Within r2SCAN+U, Fe$_{2}$CrTcO$_{6}$ (space group P1, No. 1) is found to have a volume per atom of 10 Å^3/atom.
Pd9In (space group I4/mmm) was studied in DFT-PBE, where its volume per atom equals 16 Å^3/atom.
Within r2SCAN+rVV10, Na$_{3}$AuS$_{2}$ (space group R-3c, No. 167) is found to have a volume per atom of 23 Å^3/atom. Experiment gives Na3AuS2 (R-3c) a volume of 23.31 Å³/atom (diffraction).
RbFeO$_{2}$ (space group I-42d, No. 122) was studied in DFT-HSE06, where its volume per atom equals 17 Å^3/atom. When RbFeO2 (Pbca) is measured, the volume is 16.86 Å³/atom (298 K, diffraction).
KBePO$_{4}$ (space group P31c, No. 159) was studied in DFT-r2SCAN, where its volume per atom equals 12 Å^3/atom. Experimentally, KBePO4 (Pna21) has a volume of 12.51 Å³/atom (diffraction).
Within DFT-r2SCAN, EuRu$_{2}$P$_{2}$ (space group I4/mmm, No. 139) is found to have a volume per atom of 17 Å^3/atom.
RbLiTeO$_{3}$ (space group P6$_{3}$, No. 173) was studied in DFT-PBE, where its volume per atom equals 21 Å^3/atom.
SrLa$_{3}$Cu$_{4}$O$_{12}$ (space group Im-3, No. 204) was studied in DFT-r2SCAN, where its volume per atom equals 11 Å^3/atom.
Within DFT-r2SCAN, Sc$_{5}$Ga$_{3}$ (space group P6$_{3}$/mcm, No. 193) is found to have a volume per atom of 21 Å^3/atom.
Within DFT-r2SCAN, La$_{2}$Ir$_{7}$ (space group R-3m, No. 166) is found to have a volume per atom of 18 Å^3/atom.
Sr5La2Mn2O10 (space group R-3m) was studied in r2SCAN+U, where its volume per atom equals 16 Å^3/atom.
Within r2SCAN+rVV10, Na$_{5}$Mn$_{2}$BiP$_{2}$ (space group Cmcm, No. 63) is found to have a volume per atom of 25 Å^3/atom.
Within DFT-r2SCAN, Hg$_{2}$CdO$_{2}$(SO$_{4}$) (space group P-1, No. 2) is found to have a volume per atom of 15 Å^3/atom. In the lab, it shows a volume of 14.59 Å³/atom (diffraction).
Within DFT-r2SCAN, BaIrPtGe$_{2}$ (space group P4/nmm, No. 129) is found to have a volume per atom of 22 Å^3/atom.
Cs$_{2}$CuAlF$_{6}$ (space group R-3m, No. 166) was studied in DFT-r2SCAN, where its volume per atom equals 16 Å^3/atom.
Within DFT-r2SCAN, Cs$_{4}$Ni$_{3}$PtO$_{8}$ (space group Amm2, No. 38) is found to have a volume per atom of 23 Å^3/atom.
SrCaPb (space group R-3m) was studied in DFT-r2SCAN, where its volume per atom equals 40 Å^3/atom. When SrCaPb (Pnma) is measured, the volume is 35.84 Å³/atom (diffraction).
Within DFT-PBE, Li$_{6}$OS$_{2}$ (space group P-3m1, No. 164) is found to have a volume per atom of 13 Å^3/atom.
Ba$_{2}$P$_{7}$I (space group P2$_{1}$/m, No. 11) was studied in DFT-r2SCAN, where its volume per atom equals 27 Å^3/atom.
Ba$_{2}$MnInO$_{5}$ (space group Ima2, No. 46) was studied in r2SCAN+U, where its volume per atom equals 15 Å^3/atom.
Within DFT-r2SCAN, Pa2CuGa6 (space group Fm-3m) is found to have a volume per atom of 18 Å^3/atom.
alpha-ZnP2O6 (space group C2/c) was studied in r2SCAN+rVV10, where its volume per atom equals 11 Å^3/atom. In experiments on ZnP2O6 (C2/c), the volume is 11.31 Å³/atom (diffraction).
NiCoSe2 (space group P-4m2) was studied in DFT-r2SCAN, where its volume per atom equals 20 Å^3/atom.
Within r2SCAN+rVV10, Zr3Se2Br6 (space group P-3m1) is found to have a volume per atom of 28 Å^3/atom.
Zr$_{8}$H$_{9}$ (space group F-43m, No. 216) was studied in DFT-r2SCAN, where its volume per atom equals 13 Å^3/atom.
NiPtSi (space group Pnma, No. 62) was studied in DFT-r2SCAN, where its volume per atom equals 13 Å^3/atom.
NiMn$_{2}$VO$_{6}$ (space group P1, No. 1) was studied in r2SCAN+U+rVV10, where its volume per atom equals 10 Å^3/atom.
Within r2SCAN+rVV10, NiFe$_{2}$S$_{6}$ (space group Pnnm, No. 58) is found to have a volume per atom of 14 Å^3/atom.
Within DFT-r2SCAN, CsLiSO4 (space group P4/nbm) is found to have a volume per atom of 18 Å^3/atom. Experiment gives CsLiSO4 (Pnma) a volume of 16.25 Å³/atom (diffraction).
Ba$_{2}$Cd(BO$_{3}$)$_{2}$ (space group R-3m, No. 166) was studied in DFT-HSE06, where its volume per atom equals 14 Å^3/atom.
Within DFT-r2SCAN, BaAl$_{2}$GeSi (space group P4/mmm, No. 123) (no spin) is found to have a volume per atom of 23 Å^3/atom.
Within DFT-PBE, glaserite K$_{3}$Na(SO$_{4}$)$_{2}$ is found to have a volume per atom of 15 Å^3/atom. In experiments on it, the volume is 14.59 Å³/atom (diffraction).